Calculated properties

Within PBE+D3(BJ), WZrS<sub>3</sub>Se (space group P3m1) ((0001)-plane biaxial strain: -1.2%) is found to have an energy relative to the unstrained cell of 4.131 meV/atom and a mean in-plane stress, positive in tension of -2.767 GPa. ZrSn<sub>2</sub>GeO<sub>8</sub> (space group Cmm2) was studied in r²SCAN, where its electron effective mass equals 0.31 electron masses. sodium molybdate (space group Cmcm) (lattice parameters set to Na<sub>2</sub>CrO<sub>4</sub> values) was studied in PET-OMat-S (machine-learned potential) (remark: without LO-TO splitting), where its highest zone-center phonon equals 857 cm⁻¹. Experiment gives unstrained Na2MoO4 (cubic spinel, Fd-3m) a highest zone-centre phonon of 888 cm⁻¹ (powder, 300 K, Raman spectroscopy). NiCoB<sub>2</sub> (space group Pmn2<sub>1</sub>) was studied in PET-OMat-S (machine-learned potential) (remark: without LO-TO splitting), where its highest zone-center phonon equals 723 cm⁻¹. Within MACE-MPA-0 (machine-learned potential), Pb3HfSn2O9 (space group Cmmm) (remark: without LO-TO splitting) is found to have a highest zone-center phonon of 746 cm⁻¹. cubic SrTiO3 (space group Pm-3m) (started as Pm-3m) was studied in rigid-ion Morse (force field), where its shear modulus (Hill average) equals 96.33 GPa, its Young's modulus (Hill average) equals 242.9 GPa, its elastic constant C11 equals 255.2 GPa, its elastic constant C12 equals 125.9 GPa, its elastic constant C44 equals 125.9 GPa and its Poisson's ratio (Hill average) equals 0.261. When it is measured, the shear modulus is 116.8 GPa, the Young's modulus is 285 GPa, the C11 is 315.6 GPa (cubic, single crystal, 298 K), the C12 is 100.64 GPa (cubic, single crystal, 298 K), the C44 is 124 GPa (cubic perovskite, 298 K) and the Poisson's ratio is 0.236. Within LDA, SrPbHf<sub>2</sub>O<sub>6</sub> (space group P4/mmm) (remark: doubtful) is found to have a hole mass (harmonic mean over directions) of 1.436 m_e. Within WC, CuAl2-type chromium diantimonide (antiferromagnetic order between adjacent (100) planes) is found to have a density of states within about 0.4 eV of the Fermi level of 0.839 states/eV per atom and a largest spin moment on one atom of 1.803 μB. Experiment gives CrSb2 (marcasite, Pnnm) an ordered moment of 1.94 μB (for Cr, neutron diffraction). Within MS2, MgIn<sub>3</sub> (space group P4/mmm) (Cmmm starting structure) (remark: doubtful: it includes the strain energy of another functional's geometry) is found to have a formation energy of -0.04 eV per atom. Within SevenNet-l3i5 (machine-learned potential), TaVS<sub>5</sub> (space group Pmm2) (pressure: 9 GPa) (remark: doubtful) is found to have a volume of 18.6 Å³ per atom. titanium orthosilicate (space group P2) was studied in r²SCAN, where its formation energy equals -3.07 eV per atom. TiGeSi<sub>2</sub>O<sub>8</sub> (space group Immm) ((100)-plane biaxial strain: -1%) was studied in LDA, where its calculated smallest direct gap equals 1.453 eV. SiGe5C2 (space group P3m1) was studied in MACE-MPA-0 (machine-learned potential) (remark: doubtful: it includes the strain energy of another functional's geometry), where its formation energy equals 0.52 eV per atom. Within AM05, OsNi2Si (space group Fm-3m) (on the lattice of FeNi2Si) is found to have a magnetic moment of 0.00 μB per atom. Within GGA-PBE, Pb<sub>2</sub>NbTiO<sub>6</sub> (space group P4/mmm) (+3% [110] uniaxial strain) is found to have a volume of 13.2 Å³ per atom. HfZrO4 (space group I41/a) (+4.5% biaxial strain in the (001) plane) was studied in SevenNet-l3i5 (machine-learned potential), where its energy relative to the unstrained cell equals 68.18 meV/atom and its mean in-plane stress, positive in tension equals 15.26 GPa. Within MACE-MPA-0 (machine-learned potential), ordered Mg<sub>0.5</sub>Zn<sub>0.5</sub>O (space group P3m1) (P3m1-type order, 17% pairs of dissimilar atoms) is found to have an energy relative to the P3m1 order with 33% unlike pairs of 1.648 meV/atom. VCo<sub>6</sub>Ge<sub>3</sub>Si<sub>3</sub> (space group P6mm) was studied in PET-OMat-S (machine-learned potential), where its elastic constant C44 equals 97.53 GPa. NaMnBi (space group P4/nmm) (+1.5% biaxial strain in the (110) plane) was studied in GGA-PBE, where its calculated smallest direct gap equals 0.441 eV. ZrTaSi<sub>2</sub> (space group R-3m) was studied in PET-MAD-S 1.6 (machine-learned potential), where its volume equals 17.9 Å³ per atom. LaGeAlTiO6 (space group F-43m) was studied in SCAN, where its volume equals 11.1 Å³ per atom. MgScTe₂I (space group I-4m2) was studied in GGA-PBEsol, where its electron effective mass equals 0.63 electron masses. MgSbF5 (space group P21/c) (-0.8% biaxial strain in the (010) plane) was studied in LDA, where its volume equals 12.9 Å³ per atom. Sr<sub>2</sub>PbZrO<sub>6</sub> (space group P4/mmm) was studied in r²SCAN+rVV10, where its calculated smallest direct gap equals 1.701 eV. Within GGA-PBEsol, ZnSnO2 (space group P4/nmm) is found to have a formation energy of -1.20 eV per atom. Within LDA, Co<sub>2</sub>Ir (space group I4/mmm) (lattice parameters set to Co<sub>2</sub>Cu values) is found to have a magnetic moment of 0.89 μB per atom. Within rev-vdW-DF2, SiSH2 (space group P4/mmm) is found to have a density of states within about 0.2 eV of the Fermi level of 0.237 states/eV per atom and a mean Fermi velocity of 4.380 10⁵ m/s. tantalum diselenide (space group P6<sub>3</sub>/mmc) (pressure: 2 GPa) was studied in r²SCAN+rVV10, where its density of states within about 0.2 eV of the Fermi level equals 0.764 states/eV per atom. Within HSE, rock-salt lead selenide ((001)-plane biaxial strain: +0.8%) is found to have a calculated smallest direct gap of 0.929 eV. When unstrained PbSe (rocksalt, Fm-3m) is measured, the smallest direct gap is 0.29 eV (300 K, direct). Within GGA-PBEsol, niobium monoxide (space group Pm-3m) ((001)-plane biaxial strain: -2%) (remark: without LO-TO splitting) is found to have a highest zone-center phonon of 587 cm⁻¹. B<sub>4</sub>N<sub>3</sub>P (space group P3m1) was studied in r²SCAN+rVV10, where its calculated band gap equals 0.00 eV. CdPTe3 (space group C2/m) was studied in LDA, where its calculated smallest direct gap equals 0.454 eV.